Formula & Space group & System & Theory & Remark & Result & experiment \\
\hline
rutile SnO$_{2}$ & - & under biaxial strain of +2% in the (001) plane & PBE+D3 & - & lowest optical phonon at the zone centre (negative if imaginary) 103.2 cm⁻¹ & - \\
tetragonal O4 V1 W1 & I$\bar{4}$m2, No. 119 & - & GGA-PBEsol & - & density 8.083 g/cm³; mean distance to the nearest neighbour 1.934 Å; lattice constant a 3.869 Å; lattice constant c 8.202 Å; mean distance from the W site to its 6 nearest neighbours 1.967 Å & - \\
rhombohedral Ir2 Mg1 Sc1 Y4 & R$\bar{3}$m, No. 166 & - & optB88-vdW & doubtful: it includes the strain energy of another functional's geometry & energy of formation -0.40 eV per atom & - \\
rhombohedral Al1 O3 Y1 & R$\bar{3}$, No. 148 & - & GGA-PBEsol & - & volume 11.2 Å³ per atom & Al1 O3 Y1 (P63/mmc): volume = 12.34 Å³/atom (diffraction) \\
monoclinic Nb2 Se8 Ti1 V1 & C2/m, No. 12 & - & WC & - & net moment 0.18 μB per atom & - \\
KI & Fm-3m & -0.5% uniaxial strain along [110] & GGA-PBEsol & - & density 3.199 g/cm³; mean distance to the nearest neighbour 3.504 Å; shortest distance from K to its first shell of neighbours 3.504 Å; longest distance from K to its first shell of neighbours 3.508 Å; mean transverse strain 0.172 % & unstrained KI (cubic, Fm-3m): density = 3.13 g/cm³ (specific gravity) \\
Cs2SeBr6 & Fm-3m & +1% biaxial strain in the (001) plane, other dimensions held & GGA-PBEsol & - & static permittivity 8.3 & - \\
SnSi9 & I-4m2 & +1% uniaxial strain along [001] & GGA-PBEsol & - & volume 21.4 Å³ per atom & - \\